compound	space group	system	functional	remark	result	observed
cubic double perovskite Ba₂MgWO₆	-	-	optB86b-vdW	without LO-TO splitting	ω_max(Γ) 798 cm⁻¹	highest zone-centre phonon 817 cm⁻¹ (ordered perovskite, nu1 mode of WO6 octahedron, Raman)
zircon-type HoVO₄	-	-	r²SCAN0	-	formation energy per atom -3.36 eV per atom	-
2H-SnS₂	P-3m1	-	MS2	without LO-TO splitting	ω_max(Γ) 348 cm⁻¹	highest zone-centre phonon 339 cm⁻¹ (single crystal, room-temperature far-infrared reflectivity)
zircon-type LuVO4	I41/amd	-	r²SCAN+D4	-	highest vibrational frequency at Γ including longitudinal-transverse optical splitting 977 cm⁻¹	-
antifluorite Be₂B	-	-	PBE+D3	-	mean atomic volume 7.6 Å3/atom	volume 8.49 Å³/atom (diffraction)
Na7Co2O6	C2/c	-	r²SCAN+D4	-	Co spin moment 2.48 μ_B; O spin moment 0.26 μ_B	-
spinel ZnGa₂O₄	Fd-3m	-	revTPSS	-	calculated E_g (direct) 2.59 eV	-
Cs2CuNbSe4	Fddd	-	MS2	-	calculated E_g (direct) 2.23 eV	-
Bi₂MnTe₄	R-3m	-	r²SCAN+rVV10	-	mean atomic volume 32.0 Å3/atom	volume 31.69 Å³/atom (diffraction)
B33 ZrNi	Cmcm	-	optB88-vdW	-	mean atomic volume 16.7 Å3/atom	volume 16.65 Å³/atom (diffraction)
NiSO₄·H₂O	C2/c	-	r²SCAN+D3	-	bulk modulus K 72 GPa	bulk modulus 63.4 GPa (single crystal, single-crystal XRD in a diamond-anvil cell to 2.3 GPa)
NaMgF3	Pnma	-	OFR2	-	formation energy per atom -3.21 eV per atom	formation enthalpy -3.557 eV/atom (298 K)
rocksalt EuTe	-	-	RPBE	-	c33 73.1 GPa; c44 15.1 GPa; c66 15.1 GPa	C44 16.3 GPa (single crystal, 77.6 K, ultrasonic velocities)
Ga2SnGeS6	Fdd2	-	HSEsol	-	a-axis length 7.156 Å; lattice constant b 44.821 Å; cell parameter along the c axis 11.748 Å	a = 7.229, b = 45.366, c = 11.607 Å (298 K, diffraction, on the paper's own axes)
Li3NiCoMnO6	C2	-	r²SCAN+D4	the highest of several in any direction; with HSE06's ε∞	LO phonon frequency at Γ 709 cm⁻¹	-
TaFe2	P63/mmc	-	rVV10	-	Ta spin moment 0.07 μ_B; Fe spin moment 1.26 μ_B	-
rocksalt AgBr	-	at the r²SCAN equilibrium geometry	PBEsol-1/2	-	calculated E_g 2.66 eV	band gap 2.5 eV (powder, UV-vis diffuse reflectance)
brunogeierite (Fe₂GeO₄)	-	-	r²SCAN0	-	formation energy per atom -1.91 eV per atom	-
FeB-type YNi	-	-	DFT-r2SCAN	-	mean atomic volume 20.1 Å3/atom	volume 20.34 Å³/atom (diffraction)
gamma-WO₃	-	-	vdW-DF2	it relaxed far from the starting structure	formation energy per atom -2.50 eV per atom	formation enthalpy -200.84 kcal/mol (298 K, yellow form)
ZrIrSn	P-62c	-	vdW-DF3-opt2	-	mean atomic volume 19.1 Å3/atom	ZrIrSn (P-62m): volume 18.88 Å³/atom (diffraction)
BaSn₂S₅	Pccn	-	r²SCAN+rVV10	-	formation energy per atom -1.05 eV per atom	-
LaPt	Cmcm	-	rev-vdW-DF2	-	mean atomic volume 25.0 Å3/atom	-
type-I clathrate K₄Si₂₃	-	-	vdW-DF3-opt2	-	a-axis length 10.293 Å	a = 10.275 Å (clathrate I)
CdCl₂	R-3m	-	DFT-r2SCAN	-	a-axis length 3.864 Å; cell parameter along the c axis 18.392 Å	a = 3.85, c = 17.46 Å (CdCl2 type)
BaAl₄Se₇	Pc	-	vdW-DF2	-	mean atomic volume 28.9 Å3/atom	volume 25.32 Å³/atom (93 K, diffraction)
wurtzite-stannite Li₂CdGeS₄	-	-	B3LYP	-	calculated E_g 3.57 eV	optical gap 3.1 eV (diffuse-reflectance spectroscopy)
lacunar spinel GaV₄Se₈	F-43m	-	PBE+D3	-	formation energy per atom -0.73 eV per atom	-
Ba₂SmInSe₅	Cmc2₁	-	vdW-DF-cx	4f levels left out	calculated E_g 0.98 eV	-
Th3P4-type Nd₃Te₄	-	-	LAK	-	mean atomic volume 32.9 Å3/atom	volume 29.95 Å³/atom (diffraction)
defect chalcopyrite CdGa₂S₄	-	-	BLYP	-	a-axis length 5.766 Å; cell parameter along the c axis 10.602 Å	a = 5.577, c = 10.08 Å (thiogallate)
Ba₄B₁₁O₂₀F	Cmc2₁	at the r²SCAN equilibrium geometry	HISS	-	calculated E_g (direct) 7.55 eV	-